First-principles data

| compound | symmetry | case | functional | remark | result | experiment |
|---|---|---|---|---|---|---|
| Cd4S3Se | Cm | (001) plane strained biaxially by -4.5%, remaining dimensions unchanged | HSE06@PBE | - | calculated smallest direct gap 1.883 eV | - |
| PtMnO4 | Cmmm | - | PBE | - | net moment 0.52 μB per atom | - |
| InAlP2 | P-4m2 | -1% uniaxial strain along [001] | revPBE+D3(BJ) | - | calculated smallest direct gap 1.865 eV | Al0.5In0.5P (alloy, F-43m): smallest direct gap = 2.69 eV (film, 5 K) |
| Ga2AlB3N6 | P3m1 | - | HSE06@PBE | - | calculated band gap 4.06 eV | - |
| CoCu | P-6m2 | +1.6% biaxial strain in the (10-10) plane, other dimensions held | WC | - | density of states within about 0.2 eV of the Fermi level 1.020 states/eV per atom; mean Fermi velocity 3.220 10⁵ m/s; spin polarisation near the Fermi level -65.92 %; largest spin moment on one atom 1.671 μB | - |
| MgIn2Te4 | I-4 | - | PBEsol | doubtful | static permittivity 12.2 | - |
| CdS | P-6m2 | - | LDA | doubtful: it includes the strain energy of another functional's geometry | energy relative to the wurtzite structure 297.0 meV/atom | - |
| Bi2InSbTe6 | - | sheet | r2SCAN | - | mean electron mass 0.33 electron masses | - |
| ZrGe2SiO8 | C2 | under biaxial strain of -1.5% in the (001) plane | PBEsol | - | energy relative to the unstrained cell 1.022 meV/atom; mean in-plane stress, positive in tension -0.261 GPa | - |
| ScCu2InS4 | I-4 | (100) plane strained biaxially by +1.5%, remaining dimensions unchanged | MACE-MPA-0 (machine-learned potential) | - | energy relative to the unstrained cell 3.990 meV/atom; mean in-plane stress, positive in tension 1.905 GPa | - |
| InAlSb2 | P3m1 | under biaxial strain of +1.2% in the (0001) plane | SevenNet-0 (machine-learned potential) | - | energy relative to the unstrained cell 1.953 meV/atom; mean in-plane stress, positive in tension 0.789 GPa | - |
| BCT-ZnO | - | - | PET-OMat-S (machine-learned potential) | - | bulk modulus 120 GPa | ZnO (P63mc): bulk modulus = 139.4 GPa (adiabatic) |
| CaAl2HfO6 | R32 | - | LDA | - | mean electron mass 0.76 electron masses | - |
| PbZrBr6 | P312 | - | GW (G₀W₀@PBE) | - | calculated band gap 4.48 eV | - |
| Ag3CuNi2Sn2 | P-4m2 | - | SevenNet-l3i5 (machine-learned potential) | doubtful: it relaxed to a cell whose proportions differ from the given one's by over 8% | shear modulus (Hill average) 21.33 GPa; Young's modulus (Hill average) 60.30 GPa; elastic constant C11 146.1 GPa; elastic constant C12 95.79 GPa; elastic constant C13 108.0 GPa; elastic constant C33 127.4 GPa | - |
| Cd2PI | - | 2D sheet | rSCAN | - | calculated smallest direct gap 0.878 eV | - |
| NbVN2 | Pmm2 | (001) plane strained biaxially by +1.6%, remaining dimensions unchanged | SevenNet-l3i5 (machine-learned potential) | - | lowest optical phonon at the zone centre (negative if imaginary) -101.2 cm⁻¹ | - |
| RbCaInP2 | P-4m2 | +1.2% biaxial strain in the (001) plane | MACE-MPA-0 (machine-learned potential) | - | volume 34.9 Å³ per atom | - |
| Sc4InN5 | C2/m | - | PBE | - | calculated smallest direct gap 1.371 eV | - |
| In3GaSe3S | P3m1 | - | HSEsol | - | calculated band gap 1.23 eV | - |
| Ni3Cu3Sn2 | Pm | +4.5% [010]/[001] shear strain | AM05 | - | density of states within about 0.2 eV of the Fermi level 0.480 states/eV per atom | - |
| Mn | Fm-3m | - | rev-vdW-DF2 | - | bulk modulus 287 GPa | Mn (α, I-43m): bulk modulus = 120 GPa |
| ZnHgTe2 | R3m | under biaxial strain of +2% in the (0001) plane | PBE | - | volume 33.7 Å³ per atom | - |
| CdIn2SiO6 | P4/mmm | external pressure of 4 GPa | PBE | - | lattice constant a 3.907 Å; lattice constant c 7.797 Å; density 6.505 g/cm³; mean distance to the nearest neighbour 2.014 Å; shortest distance from O to its first shell of neighbours 1.662 Å; longest distance from O to its first shell of neighbours 1.953 Å | - |